Simulation summary

Crystal & Symmetry & Case & Theory & Remark & Result & observed \\
\hline
FeBr2 & - & sheet, +3% biaxial strain in its plane & RPBE & - & electron work function 5.31 eV & - \\
monoclinic RhCo & Pm, No. 6 & - & DFT (PBEsol) & - & volume per atom 12.2 Å3/atom & - \\
orthorhombic Cu6SbAsSe8 & Amm2, No. 38 & +1.5% (001) biaxial strain & r2SCAN meta-GGA & - & longest As–X distance (X = first-shell neighbor) 2.493 angstrom; lattice strain perpendicular to the (001) planes -1.942 % & - \\
hexagonal tungsten disulfide & P6_3/mmc, No. 194 & - & PBE+D3(BJ) & - & lowest zone-center optical phonon frequency (negative if imaginary) 29.22 cm^-1; average high-frequency dielectric constant 11.63 & WS2 (3R, R3m): electronic permittivity 6.8 (along c, from reflectance at 0.83 um, at liquid-nitrogen temperature) \\
trigonal NaLiTa2O4 & P-3m1, No. 164 & -0.8% (0001) biaxial strain & DFT (PBE) & - & calculated energy gap 1.69 eV & - \\
HfTaWN3 & Imm2 & - & r2SCAN meta-GGA & doubtful: it includes the strain energy of another functional's geometry & ΔEf -0.97 eV/atom & - \\
trigonal Au2Ga2SSe3 & P3m1, No. 156 & - & PBE+D3(BJ) & - & volume per atom 23.3 Å3/atom & - \\
Ba2YNbO6 & Fm-3m & - & HSE06@PBE & - & calculated energy gap 4.88 eV & band gap 3.8 eV (powder, diffuse reflectance) \\
rhombohedral BiIn2SbTe6 & R3m, No. 160 & - & SevenNet-0+D3(BJ) (machine-learned potential) & - & volume per atom 31.2 Å3/atom & - \\
rhombohedral bismuth antimonide & R3m, No. 160 & - & DFT-LDA & - & volume per atom 31.6 Å3/atom & - \\
Nb & Im-3m & - & vdW-DF-cx & - & bulk elastic modulus 186 GPa & bulk modulus 170 GPa \\
tetragonal Ca3BiPO7 & I4mm, No. 107 & - & DFT (PBE) & doubtful: the gap is so narrow that the bands may be crossed or inverted & calculated energy gap 0.13 eV & - \\
tetragonal LiCu2Zn & P4/mmm, No. 123 & - & DFT (PBE) & without LO-TO splitting & maximum zone-center phonon frequency (no LO-TO splitting) 420 cm^-1 & - \\
trigonal BeCd3O4 & P3m1, No. 156 & - & HSE06@PBE & - & calculated direct band gap 1.440 eV & - \\
anti-rutile dititanium nitride & - & - & DFT (PBEsol) & - & lattice constant a 4.903 angstrom; c 3.003 angstrom; density 5.050 g/cc; mean NN distance 2.058 angstrom & a = 4.945, c = 3.034 Å (rutile), density 4.913 g/cm³ (X-ray density) \\
trigonal YGaAl2N4 & P3m1, No. 156 & - & DFT (PBE) & - & static dielectric constant 11.5 & - \\